First-principles data

compound & symmetry & theory & volume [Å³ per atom] & measured \\
\hline
Heusler Au2ZrIn & Fm-3m & r²SCAN & 19.4 & volume 19.05 Å³/atom (diffraction) \\